| Crystal | Space group | System | Theory | V/N [Å^3/atom] | measured |
|---|---|---|---|---|---|
| hexagonal ZrGe | No. 194 | - | LDA | 19.4 | - |
| monoclinic I2Cl | No. 5 | - | PET-OMat-S+D3(BJ) (machine-learned potential) | 37.2 | - |
| tetragonal RuO4 | No. 121 | - | rVV10 | 15.2 | - |
| monoclinic InGa2NSb2 | No. 8 | - | r²SCAN | 23.5 | - |
| tetragonal Pd4Ti | No. 87 | - | MACE-MPA-0 (machine-learned potential) | 15.3 | - |
| orthorhombic GeH3Cl | No. 36 | under 3 GPa | PET-OMat-S+D3(BJ) (machine-learned potential) | 13.0 | - |
| half-Heusler PtTiGe | - | ε_biax = +0.8% in the (001) plane | mBEEF | 17.3 | - |
| orthorhombic WO3 | No. 57 | -0.75% axial strain in the [100] direction | HSE06 | 13.8 | unstrained WO3 (P21/c): volume = 13.22 Å³/atom (diffraction) |
| trigonal Zn3Hg3Se5Te | No. 156 | - | B3PW91 | 27.5 | - |
| tetragonal GaInAsSb | No. 115 | - | r²SCAN | 28.7 | - |
| orthorhombic Al2PtNi2Ca | No. 65 | - | PBEsol | 15.5 | - |
| rhombohedral In2S3 | No. 167 | ε_biax = -2% in the (11-20) plane | PBEsol | 21.5 | unstrained In2S3 (R-3c): volume = 21.83 Å³/atom (diffraction) |
| rhombohedral Bi2Pt2Pd | No. 166 | ε_biax = -1% in the (0001) plane | SevenNet-0 (machine-learned potential) | 21.9 | - |
| monoclinic YLa2F3Br6 | No. 12 | - | r2SCAN+D3(BJ) | 30.5 | - |
| tetragonal SnInCu | No. 131 | - | HSE06 | 21.8 | - |
| Pb4STe3 | R-3m | - | PBEsol | 31.3 | - |
| monoclinic WNbTa4 | No. 12 | ε_biax = -0.8% in the (010) plane | r2SCAN+D3(BJ) | 17.2 | - |
| tetragonal CuY2Ca | No. 123 | - | PBEsol | 27.8 | - |
| orthorhombic Al2In2N3As | No. 35 | - | LDA | 15.0 | - |
| Pd2In2Sn | P-3m1 | - | r²SCAN | 20.3 | - |
| triclinic Mo3Se3S2Te | No. 1 | - | r2SCAN+rVV10 | 21.2 | - |
| Hf2TiSSe5 | Cm | at 6 GPa | rVV10 | 21.6 | - |
| Sn4Pb2SiC | I-4 | - | r²SCAN | 28.5 | - |
| triclinic Sn2Ge2RuP4 | No. 1 | - | PET-MAD-S 1.6 (machine-learned potential) | 20.1 | - |
| monoclinic InAuTe4 | No. 12 | - | HSE06 | 30.9 | - |
| monoclinic Cd5SrO6 | No. 12 | - | r2SCAN+rVV10 | 13.5 | - |
| Mg2As2O7 | C2/m | at 15 GPa | HSE06 | 10.6 | Mg2As2O7 (C2/m) at ambient pressure: volume = 11.77 Å³/atom (diffraction) |
| orthorhombic tridymite (SiO2) | C2221 | - | r²SCAN | 14.9 | volume = 15.08 Å³/atom (diffraction) |
| InFeF6 | P-1 | -1.5% uniaxial strain along [11-20] | SevenNet-l3i5 (machine-learned potential) | 15.0 | - |
| Cu2ZnZrS2Te2 | Fmm2 | at 4 GPa | PET-OMat-S (machine-learned potential) | 21.7 | - |
| Ca2Pt2Cd | C2/m | - | r²SCAN | 22.3 | - |
| tetragonal Al2CaS4 | No. 97 | - | PET-OMAD-S (machine-learned potential) | 21.2 | - |